First-principles data

When GaN, layered hexagonal, buckling suppressed by constraint, Lu dopant on 8.33% of cation sites (epitaxially strained to the (0001) plane of the wurtzite phase at -3% biaxial strain, single Ga44Lu4N48 SQS) is calculated with DFT (LDA) (remark: not checked against measurements), the cell parameter a is 3.099 Å and the c is 5.831 Å.
When Li and Ta co-doped wurtzite AlN (12.5% and 12.5% of cation sites, respectively) (fully relaxed Al36Li6Ta6N48 supercell, one special quasi-random structure) is calculated with DFT-HSE06 (remark: not checked against measurements), the cell parameter a is 3.206 Å and the c is 4.863 Å.
We ran DFT (LDA) on cation-codoped polar orthorhombic ZrO2 containing Sc (6.25% of cation sites) and Nb (6.25% of cation sites) (fully relaxed Zr28Sc2Nb2O64 supercell, one special quasi-random structure) (remark: not checked against measurements) and found that its cell parameter a is 5.201 Å, its b-axis lattice parameter is 4.999 Å and its c is 5.018 Å.
When Al0.75Sc0.25N, layered hexagonal, buckling suppressed by constraint, In dopant on 16.7% of cation sites (fully relaxed Al28Sc12In8N48 supercell, one special quasi-random structure) is calculated with DFT (LDA) (remark: not checked against measurements), the cell parameter a is 3.443 Å and the c is 4.349 Å.
We ran DFT-r2SCAN on layered hexagonal (held flat) AlN with Ca on 8.33% of the cation sites and Si on 8.33% of the cation sites (clamped to the wurtzite phase's (0001) plane at +3% biaxial strain, one quasi-random Al40Ca4Si4N48 cell) (remark: not checked against measurements) and found that its cell parameter a is 3.239 Å and its c is 4.321 Å.
When TiO2 in the anatase structure (C2/c phase under -0.5% (112) epitaxial strain, crystallographic axes of ideal anatase chosen so that a ≤ b) is calculated with DFT-PBEsol (remark: not checked against measurements), the lattice parameter along the a axis is 3.767 Å, the unit cell parameter b is 3.767 Å, the lattice constant c is 9.527 Å, the V per formula unit is 33.80 Å^3 and the maximum lattice angle deviation from 90° is 0.5 degrees.
We ran DFT-PBEsol on calcium and titanium co-doped GaN, hexagonal BN-like polymorph with planarity enforced, 16.7% and 16.7% of cation sites respectively (fully relaxed Ga32Ca8Ti8N48 supercell, one special quasi-random structure) (remark: not checked against measurements) and found that its cell parameter a is 3.453 Å and its c is 4.599 Å.
We ran DFT-r2SCAN on layered hexagonal (held flat) GaN with Yb on 16.7% of the cation sites (stress-free, one quasi-random Ga40Yb8N48 cell) (remark: not checked against measurements) and found that its cell parameter a is 3.411 Å and its c is 4.737 Å.
When wurtzite AlN with Zr on 18.8% of the cation sites and compensating vacancies on 6.25% of the cation sites (stress-free, one quasi-random Al36Zr9N48 cell) is calculated with DFT (LDA) (remark: not checked against measurements), the cell parameter a is 3.206 Å and the c is 4.911 Å.
We ran DFT-PBEsol on the polar Pca2₁ phase of ZrO2 with 12.5 cat.% Fe and compensating vacancies on 3.12% of O sites (fully relaxed Zr28Fe4O62 supercell, one special quasi-random structure) (remark: not checked against measurements) and found that its cell parameter a is 5.251 Å, its b-axis lattice parameter is 5.035 Å and its c is 5.069 Å.
We ran DFT-r2SCAN on AlN, layered hexagonal, buckling suppressed by constraint, In dopant on 25% of cation sites (fully relaxed Al36In12N48 supercell, one special quasi-random structure) (remark: not checked against measurements) and found that its cell parameter a is 3.394 Å and its c is 4.425 Å.
When (Nd, H) co-doped rutile TiO2 (1 Ti-site Nd and 1 interstitial H in 8 f.u.) (energetically most favorable arrangement found, stress-free (P1), referred to the ideal rutile cell with a ≤ b) is calculated with r2SCAN+rVV10 (remark: not checked against measurements; the rutile cell is partly reconstructed), the lattice parameter along the a axis is 4.728 Å, the unit cell parameter b is 4.828 Å, the lattice constant c is 3.045 Å, the V per formula unit is 34.60 Å^3 and the maximum lattice angle deviation from 90° is 5.4 degrees.
We ran DFT-r2SCAN on rock salt Al0.75Sc0.25N with Si on 12.5% of the cation sites and compensating vacancies on 4.17% of the cation sites (stress-free, one quasi-random Al28Sc12Si6N48 cell) (remark: not checked against measurements) and found that its cell parameter a is 4.164 Å.
We ran DFT-PBEsol on wurtzite ZnO doped with 16.7% Mg on the cation sites ((0001)-oriented film at -1% biaxial strain, single Zn40Mg8O48 special quasirandom structure) (remark: not checked against measurements) and found that its cell parameter a is 3.204 Å and its c is 5.251 Å.
We ran DFT (LDA) on rutile-structured TiO2 with Al-for-Ti and F-for-O substitutions (1 and 1, respectively, per 8-f.u. supercell) (most stable ordering in the search, (110) layer under +2% equibiaxial strain, P1 phase, a ≤ b along the ideal rutile axes) (remark: not checked against measurements) and found that its lattice parameter along the a axis is 4.557 Å, its unit cell parameter b is 4.561 Å, its lattice constant c is 2.973 Å, its V per formula unit is 30.89 Å^3 and its maximum lattice angle deviation from 90° is 1.0 degrees.
When polar orthorhombic (Pca21) HfO2 with Y on 12.5% of the cation sites and Nb on 12.5% of the cation sites (stress-free, one quasi-random Hf24Y4Nb4O64 cell) is calculated with DFT-HSE06 (remark: not checked against measurements), the cell parameter a is 5.268 Å, the b-axis lattice parameter is 5.053 Å and the c is 5.085 Å.
When Hf0.5Zr0.5O2:Ti (Pca2₁, Ti on 6.25% of cation sites) ((111)-oriented film at 0% biaxial strain, single Hf15Zr15Ti2O64 special quasirandom structure) is calculated with DFT (LDA) (remark: not checked against measurements), the cell parameter a is 5.186 Å, the b-axis lattice parameter is 4.975 Å and the c is 4.996 Å.
We ran DFT-PBEsol on B3-type Ga0.75Sc0.25N with Gd at 4.17% cation-site occupancy (fully relaxed Ga34Sc12Gd2N48 supercell, one special quasi-random structure) (remark: not checked against measurements) and found that its cell parameter a is 4.618 Å.
As measured, Rh1 Sn2 (I4/mcm) has a = 6.4, c = 5.64 Å (C16, above 500 C form). When Rh1 Sn2 (I4/mcm, #140) is calculated with DFT-r2SCAN, the unit-cell edge length a is 6.433 Å and the lattice constant c is 5.716 Å.
When TaIr3 (Pm-3m) is measured, a = 3.886 Å (diffraction). We ran RPBE on L12 TaIr3 and found that its unit-cell edge length a is 3.9399 Å.
We ran RPBE on Al2 Pd1 (Fm-3m, #225) and found that its unit-cell edge length a is 5.984 Å.
We ran DFT (LDA) on polar orthorhombic Hf0.5Zr0.5O2 (Pca2₁) with N on 3.12% of anion sites, charge-compensated by vacancies on 1.56% of O sites (fully relaxed Hf16Zr16O61N2 supercell, one special quasi-random structure) (remark: not checked against measurements) and found that its cell parameter a is 5.194 Å, its b-axis lattice parameter is 4.999 Å and its c is 5.033 Å.
When perovskite CaTiO3 with 1 Sc and 1 Ta both substituting for Ti per 8 formula units (most stable configuration found, fully relaxed, P1 symmetry, pseudocubic a ≤ b ≤ c) is calculated with DFT-PBEsol (remark: not checked against measurements), the lattice parameter along the a axis is 3.824 Å, the unit cell parameter b is 3.839 Å, the lattice constant c is 3.849 Å, the V per formula unit is 56.49 Å^3, the mean octahedron–anion–octahedron bond angle is 152.0 degrees and the maximum lattice angle deviation from 90° is 1.4 degrees.
We ran r2SCAN+rVV10 on the polar Pca2₁ phase of HfO2 with 12.5 cat.% Gd and compensating vacancies on 3.12% of O sites ((001)-oriented film at +2% biaxial strain, single Hf28Gd4O62 special quasirandom structure) (remark: not checked against measurements) and found that its cell parameter a is 5.361 Å, its b-axis lattice parameter is 5.166 Å and its c is 5.060 Å.